GGA-PBE run on gallium aluminum nitride GaAl₂N₃ (P6₃mc), neutral missing Al atom (site 2 of 2), 48-atom simulation cell (remark: doubtful: the moment doesn't fit the electron count, so bands are partly filled on this k-mesh) finished: net spin moment of the cell = 2.03 μB, largest spin moment on one atom = 0.450 μB
LDA run on L10 CoNi finished: volume = 10.0 Å³ per atom
PW91 run on Al₂NP (R3m), (112̄0) surface, 6.9 Å thick layer finished: electron affinity = 3.81 eV
PET-OMAD-S (machine-learned potential) run on Sn₃Ge₃Se₃Te₂S (Amm2) finished: highest zone-centre vibration of the computed cell = 224.4 cm⁻¹
MACE-MPA-0+D3(BJ) (machine-learned potential) run on lithium calcium niobium oxide Li₂CaNb₂O₇ (Cmcm) finished: volume = 11.7 Å³ per atom
LDA run on orthorhombic GeSe, 2D sheet, 1L finished: calculated smallest direct gap = 0.830 eV; vs lab value: GeSe (Pnma): smallest direct gap = 1.52 eV (nanostructure, 4 layers, diffuse reflectance)
HSE06@PBE run on Ga₂CS (R3m), (112̄0) surface, 5.3 Å thick layer finished: ionization energy = 5.44 eV
r2SCAN+D3(BJ)-ATM run on ordered Hf₀.₅Zr₀.₅SiO₄ (Cm), vanadium replacing Si (site 1 of 2), substituted fraction x = 1/6 finished: calculated widest gap near the Fermi level = 1.527 eV, calculated gap between filled and empty levels = 1.202 eV